Simulation summary

compound	symmetry	measured	theory	volume per atom [Å^3/atom]
CeThPoO6	Cm	-	r²SCAN	13.9
MgRuSi	I4mm	-	r²SCAN	14.6
LiGaO<sub>2</sub>	I-42d, tetragonal	LiGaO2 (Pna21): volume = 10.75 Å³/atom (diffraction)	r²SCAN	10.8
MgZnAs4	F222	-	r2SCAN+rVV10	22.4
BaPt2Sb2	P4/nmm	-	r2SCAN+rVV10	24.0
Mg<sub>2</sub>BC	P6<sub>3</sub>/mmc, hexagonal	-	r2SCAN+rVV10	11.4
KPS<sub>3</sub>	R3c, rhombohedral	-	r2SCAN+rVV10	27.7
Sn<sub>2</sub>(PO<sub>4</sub>)(OH)	P1, triclinic	-	r2SCAN+rVV10	15.1
Rb<sub>2</sub>HgS<sub>2</sub>	I4/mmm, tetragonal	-	r2SCAN+rVV10	36.8
Cs2PtAt6	I4/mmm	-	r2SCAN+rVV10	43.0
ordered SbI<sub>1.5</sub>Cl<sub>1.5</sub>	R3, rhombohedral	-	r2SCAN+D4	40.1
Cs2Mo3S3	P-6m2	-	r2SCAN+rVV10	25.1
MgGa<sub>2</sub>S<sub>4</sub>	P-3m1, trigonal	MgGa2S4 (C2/c): volume = 20.81 Å³/atom (diffraction)	r2SCAN+rVV10	20.6
ZnSnS<sub>3</sub>	R3m, rhombohedral	-	r2SCAN+rVV10	21.6
GaSeI	Pmn2<sub>1</sub>, orthorhombic	-	HSE06+D3	29.4
CsCuZrTe3	Cmcm	-	r2SCAN+rVV10	31.9